Simulation summary

hexagonal boron arsenide (P6_3/mmc, hexagonal), +3% uniaxial strain along [11-20]
functional: GFN1-xTB (tight binding)
mean atomic volume: 17.5 Å3/atom
experiment: unstrained BAs (F-43m): volume = 13.63 Å³/atom (diffraction)